DFT results

Formula & Space group & Case & Theory & Remark & Valence band maximum below the vacuum level [eV] & experimental value \\
\hline
ScAl3O6 (scandium aluminum oxide) & P-3m1, #164 & (10-10) surface plane, 10.9 Å slab & GGA-PBE & - & 6.20 & - \\
K2PtC2 (potassium platinum carbide) & P-3m1, #164 & (11-20) surface plane, 10.2 Å slab & r²SCAN & - & 2.23 & - \\
HfTiO4 (hafnium titanium oxide) & I41md, #109 & (110) surface plane, 9.4 Å slab & GGA-PBEsol & - & 7.61 & - \\
3R-MoSe2 & - & nanosheet, number of layers: 2 & PBE+D3(BJ) & doubtful & 4.98 & - \\
GaSb (gallium antimonide) & - & slab cut parallel to the (10-10) plane, thickness ≈ 8 Å & GGA-PBEsol & - & 4.56 & - \\
Mg4CdSe5 (magnesium cadmium selenide) & R3m, #160 & (11-20) surface plane, 4.3 Å slab & GGA-PBE & - & 6.25 & - \\
Hg2STe & R3m, #160 & (11-20) surface plane, 6.6 Å slab & GGA-PBEsol & - & 5.21 & - \\
HfZrO4 (hafnium zirconium oxide) & Pmmn, #59 & (010) surface plane, 5.3 Å slab & LDA & - & 4.86 & - \\
Na2CdCl4 & Pbam & (010) surface, 17.7 Å film & HSE06@PBE & - & 8.14 & - \\
ZrS2 (zirconium sulfide) & P21/c, #14 & (001) surface plane, 12.4 Å slab & AM05 & - & 5.17 & ZrS2 (P-3m1): ionisation energy = 6.9 eV (single crystal, (001) face, photoemission threshold) \\
BiSbI6 & R3, #146 & nanosheet, number of layers: 3 & PBE+D3 & - & 6.12 & - \\
rutile GeO2 & - & (101) surface plane, 7.2 Å slab & LDA & - & 7.77 & - \\